- LaCdSi (Cmcm): HSE volume 25 Å³/atom
- GeTi2SiSb2 (P-4m2): PET-OMat-S (machine-learned potential) volume 19 Å³/atom
- hexagonal Mg3BN3, 8 GPa: GGA-PBEsol volume 12 Å³/atom; vs measured: Mg3BN3 (P63/mmc) at ambient pressure: volume 12.46 Å³/atom (diffraction)
- tetragonal Nb1 O6 Pb2 Ti1 (P4/mmm): PET-OMat-S (machine-learned potential) volume 13 Å³/atom